Calculated properties

Calculations on tetragonal KTl2TaSe4 in I-42m, tetragonal with N12 yield a bulk modulus of 18 GPa.
Calculations on trigonal NaRbTa2S4 in P-3m1, trigonal with DFT (PBEsol) yield a bulk modulus of 83 GPa.
Calculations on orthorhombic cesium nitrate (CsNO3) in Pmmn, orthorhombic with DFT (r2SCAN) yield a volume of 17.6 Å³ per atom. In the lab, CsNO3 (P31) shows a volume of 18.00 Å³/atom (diffraction).
With mBJ, we obtain for rhombohedral Ir4As4Se3S in R3, rhombohedral a mean electron effective mass of 0.89 electron masses.
Calculations on Pb3SnS4 in C2/m with HISS yield a volume of 25.9 Å³ per atom.
Calculations on CsBaCO3F in P-6m2 (on the lattice of CsSrCO3F) with HSEsol yield a calculated smallest direct gap of 6.209 eV.
Calculations on half-Heusler MnCoTe (+3% uniaxial deformation along [111], cell otherwise fixed) with DFT (r2SCAN) yield a mean distance to the nearest neighbour of 2.545 Å, a shortest distance from Mn to its first shell of neighbours of 2.544 Å and a longest distance from Mn to its first shell of neighbours of 2.593 Å.
Calculations on Mg2CdHg4S7 in R3m with PET-MAD-S 1.6+D3(BJ) (machine-learned potential) yield a lowest optical phonon at the zone centre (negative if imaginary) of 15.89 cm⁻¹.
Calculations on monoclinic Ca3Pb6BiSb2 in C2/m, monoclinic (at the lattice parameters of Ca3In6BiSb2) with DFT (PBEsol) yield a density of states within about 0.4 eV of the Fermi level of 0.474 states/eV per atom.
Calculations on trigonal SnVS3Se in P3m1, trigonal with DFT-LDA yield a net magnetic moment of 0.17 μB per atom.
Calculations on orthorhombic MnCoPtNi in Pmmm, orthorhombic with DFT (PBEsol) yield a net magnetic moment of 1.09 μB per atom.
With PBEsol+DMFT, we obtain for ZrTiNi in P4/nmm a largest lasting moment of a d shell in the paramagnet of 0.134 μB, a largest instantaneous moment of a d shell of 1.658 μB and a mass enhancement of the quasiparticles of 1.206.
Calculations on monoclinic Cu2CdSnSeTe3 in Cm, monoclinic with hybrid DFT (HSE06) yield a calculated band gap of 0.68 eV.
With DFT (r2SCAN), we obtain for cubic Fe2TaGe in Fm-3m, cubic (remark: without LO-TO splitting) a highest zone-center phonon frequency of 237 cm⁻¹.
With DFT-LDA, we obtain for cubic PdCu7 in Fm-3m, cubic a formation energy of -0.04 eV per atom.
With DFT (r2SCAN), we obtain for LaPt4Ag in F-43m a resistivity at 300 K of 38.1 μΩ cm.